With DFT (PBE), we obtain for FeTe2Zr6 (space group P-62m) (+1.5% (0001) biaxial strain) a length of lattice vector a of 7.952 angstrom, a c-axis lattice parameter of 3.560 angstrom, a D_calc of 7.313 g/cm3, a ⟨d_NN⟩ of 2.828 angstrom, a shortest Fe nearest-neighbour distance of 2.603 angstrom and a longest Fe bond length in the first coordination shell of 2.603 angstrom. Experiment gives unstrained FeTe2Zr6 (P-62m) a = 7.752, c = 3.626 Å (single crystal, single-crystal diffraction).
With DFT (PBE), we obtain for Sc2InGaO6 (space group Cm) (Cm order with 29% unlike pairs) a length of lattice vector a of 11.46 angstrom, a cell parameter along the b axis of 3.217 angstrom, a c-axis lattice parameter of 7.084 angstrom, a D_calc of 4.905 g/cm3 and a ⟨d_NN⟩ of 1.996 angstrom.
Calculations on Al6As3PSb2 (space group Pmm2) with DFT-LDA yield a length of lattice vector a of 4.089 angstrom, a cell parameter along the b axis of 4.089 angstrom, a c-axis lattice parameter of 17.24 angstrom, a D_calc of 3.809 g/cm3, a ⟨d_NN⟩ of 2.484 angstrom and a shortest Al nearest-neighbour distance of 2.406 angstrom.
Calculations on CoAl5 (space group P2/m) with DFT (PBE) yield a length of lattice vector a of 4.760 angstrom, a cell parameter along the b axis of 2.838 angstrom, a c-axis lattice parameter of 6.519 angstrom, a D_calc of 3.655 g/cm3, a ⟨d_NN⟩ of 2.614 angstrom and a β angle of the conventional unit cell of 90.85 degrees.
With DFT (PBEsol), we obtain for rock-salt GeSe (space group Fm-3m) a length of lattice vector a of 5.561 angstrom, a D_calc of 5.855 g/cm3 and a ⟨d_NN⟩ of 2.780 angstrom. Measurements on it find a = 5.73 Å (high-temperature cubic B1). Measurements on GeSe (orthorhombic, Pnma) find a density of 5.6 g/cm³ (298 K).
Calculations on CoMnO6Sr2 (space group P4/mmm) with DFT-LDA yield a length of lattice vector a of 3.715 angstrom, a c-axis lattice parameter of 7.552 angstrom, a D_calc of 6.136 g/cm3, a ⟨d_NN⟩ of 2.012 angstrom, a shortest Mn nearest-neighbour distance of 1.857 angstrom and a longest Mn bond length in the first coordination shell of 1.863 angstrom.
Calculations on Ba2NbO6Sc (space group P4/mmm) (at p = 7.5 GPa) with r2SCAN meta-GGA yield a length of lattice vector a of 4.058 angstrom, a c-axis lattice parameter of 8.161 angstrom, a D_calc of 6.284 g/cm3, a ⟨d_NN⟩ of 2.146 angstrom and a Sc-site bond length averaged over the 6 nearest neighbours of 2.071 angstrom.
Calculations on O2Ti (space group P3221) (+1.6% (0001) biaxial strain) with DFT (PBE) yield a length of lattice vector a of 5.848 angstrom, a c-axis lattice parameter of 6.190 angstrom, a D_calc of 2.170 g/cm3, a ⟨d_NN⟩ of 1.826 angstrom, a shortest Ti nearest-neighbour distance of 1.826 angstrom and a longest Ti bond length in the first coordination shell of 1.826 angstrom. In the lab, unstrained O2Ti (rutile, P42/mnm) shows a density of 4.25 g/cm³ (synthetic).
With PBE+U, we obtain for CdCr4O12Sb3 (space group Im-3) a length of lattice vector a of 7.753 angstrom.
With r2SCAN meta-GGA, we obtain for Cu2PdSn (space group P21/m) (+1% (001) biaxial strain) a length of lattice vector a of 4.847 angstrom, a cell parameter along the b axis of 4.495 angstrom, a c-axis lattice parameter of 5.472 angstrom, a D_calc of 9.814 g/cm3, a ⟨d_NN⟩ of 2.620 angstrom and a shortest Pd nearest-neighbour distance of 2.719 angstrom.
Calculations on MgSiO3 (space group Cm) (at 5 GPa) with r2SCAN meta-GGA yield a length of lattice vector a of 11.80 angstrom, a cell parameter along the b axis of 2.790 angstrom, a c-axis lattice parameter of 5.952 angstrom, a D_calc of 3.538 g/cm3, a ⟨d_NN⟩ of 1.729 angstrom and a shortest Si nearest-neighbour distance of 1.608 angstrom. As measured, MgSiO3 (pyroxene) at ambient pressure has a density of 3.21 g/cm³ (298 K, magnesium end-member).
Calculations on B7N8Sc (space group Cm) (uniaxially strained by +1% along [010]) with PBE+D3(BJ) yield a length of lattice vector a of 14.64 angstrom, a cell parameter along the b axis of 2.595 angstrom, a c-axis lattice parameter of 8.641 angstrom, a D_calc of 2.550 g/cm3, a ⟨d_NN⟩ of 1.480 angstrom and a shortest B nearest-neighbour distance of 1.390 angstrom.